Calculated properties

Au2Ag8InSb (space group C2/m) | HSE06 | formation energy per atom: -0.05 eV/atom
CsRbLa2O4 (space group P-6m2), ε_biax = +3% in the (0001) plane | r2SCAN (remark: without LO-TO splitting) | highest phonon wavenumber at q = 0 (without LO–TO splitting): 409 cm^-1
WMnNiAl (space group F-43m) | r2SCAN | mass density: 10.70 g/cc | mean nearest-neighbour (NN) spacing: 2.538 Å | unit cell dimension a: 5.862 Å | mean bond length between the Ni site and its 8 nearest neighbours: 2.538 Å
CdZn3O4 (space group R-3m) | rVV10 | formation energy per atom: -1.36 eV/atom
Ga2AlN2P (space group P3m1) | HSE06 | C33: 316.9 GPa | C44: 66.04 GPa | Hill-averaged Poisson ratio: 0.274 | empirically estimated Vickers hardness: 11.50 GPa | vL (polycrystal): 7.346 km/s | aggregate shear-wave velocity VS: 4.101 km/s
Sr2AsI (space group R-3m), +3% uniaxial strain along [1-100], other dimensions held | HSE06 | wavenumber of the lowest-lying optical phonon at the Brillouin zone centre (negative if imaginary): 44.50 cm^-1
Mg4N2Se (space group Cmcm) | r2SCAN | formation energy per atom: -0.94 eV/atom
Ta3Ti5 (space group P4/mmm) | PBEsol (remark: doubtful: it relaxed to a cell whose proportions differ from the given one's by over 8%; without LO-TO splitting) | highest phonon wavenumber at q = 0 (without LO–TO splitting): 226 cm^-1
Fe2Co (space group P-3m1) | HSE06 | theoretical VBM–CBM gap: 0.00 eV
Fe5Ni (space group P4/mmm), -1.5% uniaxial strain along [001] | PET-OMat-S (machine-learned potential) (remark: not the ground state) | wavenumber of the lowest-lying optical phonon at the Brillouin zone centre (negative if imaginary): 73.64 cm^-1
V2Nb2CN (space group P3m1) | PBEsol | formation energy per atom: -0.72 eV/atom
MgAl2O4 (space group Cmcm) | rigid-ion Morse (force field) | atomic volume: 8.5 Å³ per atom [expt.: MgAl2O4 (Fd-3m): volume 9.87 Å³/atom (diffraction)]
cesium tin bromide (space group R-3c) | LDA | atomic volume: 35.9 Å³ per atom
HfNb2N (space group P4/nmm), +3% biaxial (001) strain at constant perpendicular cell length | PBEsol | theoretical VBM–CBM gap: 0.00 eV
Sc2GaN3 (space group I4/mmm), +2% biaxial strain in the (001) plane | HSE06 | atomic volume: 11.0 Å³ per atom
Cs2K2ZnP2 (space group R-3m) | HSE06 | atomic volume: 39.2 Å³ per atom
LuCoF6 (space group R-3) | TM | DOS within ~0.2 eV of EF: 0.954 states/eV per atom | spin polarisation near the Fermi level: -100 % | max. atomic spin moment ms: 3.176 μ_B
VCu3 (space group Pm-3m) | optB88-vdW | wavenumber of the lowest-lying optical phonon at the Brillouin zone centre (negative if imaginary): 154.4 cm^-1
Cu2ZnHfS4 (space group I-42m) | HSE06 | formation energy per atom: -0.95 eV/atom
stannite-type copper zinc germanium selenide, -3.6% axial strain in the [100] direction | PET-MAD-S 1.6 (machine-learned potential) | wavenumber of the lowest-lying optical phonon at the Brillouin zone centre (negative if imaginary): 61.52 cm^-1
Na2LiSbS4 (space group P-42m) | r2SCAN+rVV10 | electron band mass: 0.76 mₑ
Sc2InAlN4 (space group P2/m), +3.6% strain along [100], no Poisson relaxation | r2SCAN | strain energy: 16.57 meV atom⁻¹ | tension-positive uniaxial stress: 13.33 GPa
Mg2NiCu (space group P4/mmm) | PET-OMat-S (machine-learned potential) | atomic volume: 14.7 Å³ per atom
CsCuO (space group Cmcm) | AM05 | theoretical VBM–CBM gap: 1.26 eV
Mo3Rh2Co (space group P-6m2) | HSE06 | DOS within ~0.2 eV of EF: 0.747 states/eV per atom | spin polarisation near the Fermi level: -4.81 % | max. atomic spin moment ms: 2.131 μ_B
ScAgTe2 (space group P-421m) | PET-OMAD-S (machine-learned potential) | compression modulus: 51 GPa
Cu2CrS4 (space group I-42m), at 4 GPa | r2SCAN+rVV10 | relative volume variation: -9.069 %
PtAg2 (space group Cmcm) | HISS | theoretical VBM–CBM gap: 0.00 eV
HfNi6Al (space group P-6m2) | MACE-MPA-0 (machine-learned potential) (remark: without LO-TO splitting) | highest phonon wavenumber at q = 0 (without LO–TO splitting): 267 cm^-1
Cu2HfP2 (space group P-3m1), at 8 GPa | HSE06 | wavenumber of the lowest-lying optical phonon at the Brillouin zone centre (negative if imaginary): 124.0 cm^-1
SrRu2O6 (space group P-31m), strained +2.25% in shear between [1-100] and [0001] | r2SCAN | wavenumber of the lowest-lying optical phonon at the Brillouin zone centre (negative if imaginary): 101.4 cm^-1
MnIrTe (space group F-43m) | optB88-vdW | atomic volume: 20.2 Å³ per atom